Crystal	Space group	lab value	Method	E_f [eV atom⁻¹]
Sb3AsO6	P-1	-	r2SCAN+rVV10	-1.4
AuCu3-type LuGa₃	-	formation enthalpy -209 kJ/mol (high-temperature direct synthesis calorimetry)	r2SCANh	-0.5
rutile GeO₂	-	formation enthalpy -580.2 kJ/mol (crII, 298.15 K)	PBE0	-1.7
cubic NaZnP	F4̄3m	-	r2SCAN	-0.4
LaGaSb2	C2221	-	r2SCAN	-0.8
K2TaNbO6	Pm	-	r2SCAN	-2.9
LuPt2Au	P4/mmm	-	r2SCAN	-1.0
tetragonal PrPd₄Ag₅	P4/mmm	-	r2SCAN	-0.3
tetragonal WSI₄	I4	-	r2SCAN+D4	-0.2
hexagonal ScZnSn	P6₃/mmc	-	r2SCAN	-0.5
ZrTiO4	Pc	ZrTiO4 (Pbcn): formation enthalpy -2024.1 kJ/mol (298 K)	r2SCAN	-3.5
orthorhombic La(CN₂)F	Pmmm	-	HSE06	-1.7
triclinic CaZn(SCN)₄	P1	-	r2SCAN	-0.2
orthorhombic In₂S₃	Pbcn	In2S3 (I41/amd): formation enthalpy -355.8 kJ/mol (298 K)	r2SCAN+rVV10	-0.7
LaScO3	R3c	-	r2SCAN	-3.8
cubic Laves phase CaRh₂	-	-	r2SCAN	-0.4
SrGe2B2O8	Pnma	-	r2SCAN	-2.4
monoclinic CaNCl	C2/m	-	r2SCAN	-1.6
orthorhombic AuPO₃	C222₁	-	vdW-DF3-opt2	-1.5
triclinic CaHgB₄O₈	P1̄	-	HSE06	-2.3
orthorhombic CsU₂Se₆	Immm	-	r2SCAN+rVV10	-1.4
hexagonal KAuTe	P6₃/mmc	-	r2SCAN+rVV10	-0.7
Cr3Si-type Mo₃Be	-	-	r2SCAN	0.0
tetragonal Ba₂ZnF₆	I4/mmm	-	HSE06	-3.5
monoclinic CuAl(SO₄)₂	C2/m	-	r2SCAN	-1.7
monoclinic Pd₂TeCl₂	C2/c	-	r2SCAN+rVV10	-0.6
Cu3Au-type ScPt₃	-	formation enthalpy -380 kJ/mol	r2SCAN	-1.1
tetragonal Li₂CuGe₂	I4₁/amd	-	r2SCAN	-0.3
cubic RaSeO₃	Pm3̄m	-	r2SCAN+rVV10	-1.6
Pt2OCl2	I41/amd	-	r2SCAN+rVV10	-0.4
trigonal Zr₂NCl₂	P3̄m1	-	r2SCAN	-2.0
tetragonal Cs₃RhCl₂F₄	I4/m	-	r2SCAN+rVV10	-2.3